NbTaCN (Pmm2, No. 25) by rev-vdW-DF2 → density of states within about 0.4 eV of the Fermi level 0.387 states/eV per atom
PtRhO₄ (Cmmm, No. 65), Fe_Pt center, 1 out of 4 by DFT-PBE → substitution energy -2.2 eV
ordered Sr₀.₅Ba₀.₅H₂ (P4/mmm, No. 123), (101) surface, 14.1 Å thick by HSEsol → ionization potential 4.6 eV
PdCoFe₂ (P4/mmm, No. 123), (110) surface, 7.6 Å thick by DFT-PBEsol → net magnetic moment 2.0 μB per atom
Ti₃HfBe₄Si₄ (P2/m, No. 10), Cᵢ[0] center, 24 atoms per supercell by DFT-PBEsol → largest shift of a host atom 0.388 Å
In₄B₂P₃As₃ (Cm, No. 8) by PET-MAD-S 1.6 (machine-learned potential) → formation energy -0.1 eV per atom
MoP (P6̄m2, No. 187), (112̄0) surface, 6.4 Å thick by DFT-PBEsol → density of states within about 0.2 eV of the Fermi level 0.736 states/eV per atom
Al3GaO6 (R3), Sn substituting for Al (site 2 of 3), 1 in 12 by DFT-PBE → lattice constant a 4.940 Å, lattice constant c 13.41 Å, mean distance from the doped site to its 6 nearest neighbours 2.186 Å, change in volume per atom 4.113 %
Ba2BiTaO6 (I4/m), neutral Ba vacancy, 30-atom cell by HSE06@PBE → computed widest gap near the Fermi level 2.323 eV, computed gap between filled and empty levels 1.429 eV [experiment: Ba2BiTaO6 (R-3): band gap 3.2 eV (film, 40 nm, optical absorption)]
double perovskite IrCaBa₂O₆, La_Ba center, 1 out of 6 by vdW-DF2 (remark: doubtful: it includes the strain energy of another functional's geometry) → substitution energy -1.5 eV
GaIn₂As₃ (I4̄m2, No. 119), (100) surface, 6.3 Å thick by optB88-vdW (remark: doubtful: it includes the strain energy of another functional's geometry) → surface energy 0.6 J/m²
rock-salt RbH (Fm-3m), (110) surface, 8.4 Å film by PET-OMAD-S (machine-learned potential) → surface energy 0.3 J/m²
Sn₃CuO₄ (I4mm, No. 107), free-standing 2D crystal, 1-layer-thick film by DFT (LDA) → cleavage energy 0.5 J/m²
Li2GaAlTe4 (I-4), Br substituting for Te, 6.25% Br by DFT-PBE → computed widest gap near the Fermi level 1.174 eV, computed gap between filled and empty levels 0.000 eV
Pt₂SSe₂Te (Pm, No. 6), V_Se[0] center (site 1 of 2), 24-atom simulation cell, with respect to the elemental phases by PET-OMat-S (machine-learned potential) (remark: doubtful: it includes the strain energy of another functional's geometry) → formation energy 1.7 eV
NbC, slab cut parallel to the (0001) plane, slab thickness of about 9 Å by DFT-PBE → density of states within about 0.2 eV of the Fermi level 0.413 states/eV per atom
Ta₄K₈Sb₄O₂₃N (P4mm, No. 99) by DFT (LDA) → largest spin moment on one atom 0.648 μB
ordered Sn₀.₁₂₅Si₀.₃₇₅Ge₀.₅ (Amm2, No. 38), As_Ge center (next to 2 Si and 2 Sn), 1 out of 16 by DFT-PBE → lattice constant a 4.073 Å, lattice constant b 8.215 Å, lattice constant c 11.50 Å, mean distance from the doped site to its 4 nearest neighbours 2.536 Å, change in volume per atom 0.684 %
hexagonal diamond Si (P6₃/mmc, No. 194), Siᵢ[0] center, 36-atom simulation cell, with respect to the elemental phases by DFT-PBE (remark: doubtful: it includes the strain energy of another functional's geometry) → formation energy 3.3 eV
ordered AuAl₀.₅Ga₁.₅ (Pn3̄m, No. 224) by DFT (r2SCAN) → formation energy -0.3 eV per atom
SnGeSi₄ (Cm, No. 8), (010) surface, 4.0 Å layer with hydrogen surface passivation by DFT-PBEsol → surface energy relative to the bulk and H2 molecules 0.226 J/m²
Ti₈C₅ (R3̄m, No. 166) by DFT-PBEsol → density of states within about 0.4 eV of the Fermi level 0.494 states/eV per atom
ordered Sn₀.₅Ge₀.₅Se₂ (C2/m, No. 12), free-standing 2D crystal, 1-layer-thick film by PBE+D3(BJ) → electron affinity 5.5 eV
ordered Sn₀.₅Ge₀.₅O₂ (Cmmm, No. 65), V_O[0] center (next to 1 Ge and 2 Sn), 24 atoms per supercell by HSE06@PBE → computed widest gap near the Fermi level 2.467 eV, computed gap between filled and empty levels 2.467 eV
Sn₂Sb₂Se₅ (Cm, No. 8) by DFT-PBE → volume 29 Å³ per atom
Sn₃In (I4/mmm, No. 139) by DFT-PBEsol (remark: doubtful) → energy of mixing from In and Sn in the I4/mmm structure 3.610 meV/atom
ordered Hf₀.₂₅Zr₀.₇₅O₂ (Amm2, No. 38), Sn_Zr center (site 1 of 2), 1 out of 6 by DFT-PBEsol (remark: doubtful: it includes the strain energy of another functional's geometry) → substitution energy 5.7 eV
NbTaLi₂O₆ (R3̄, No. 148) by DFT-PBE (remark: doubtful: the cell's symmetry or starting geometry may have kept it from a lower structure) → mean distance to the nearest neighbour 1.998 Å, shortest distance between two atoms 1.995 Å
GaAlPAs (Pmc2₁, No. 26), (010) surface, 6.8 Å thick by DFT-PBEsol → surface energy 0.6 J/m²
FeB-type HfSi (Pnma), (100) surface, 13.8 Å film by PW91 → density of states within about 0.2 eV of the Fermi level 0.473 states/eV per atom
HfSiC₂ (R3m, No. 160), (112̄0) surface, 9.9 Å thick by vdW-DF-cx → ionization potential 3.9 eV
B19 PtTi, Ag_Pt center, 1 out of 16 by DFT-PBE → lattice constant a 4.642 Å, lattice constant b 2.779 Å, lattice constant c 4.889 Å, mean distance from the doped site to its 12 nearest neighbours 2.855 Å, change in volume per atom 0.508 %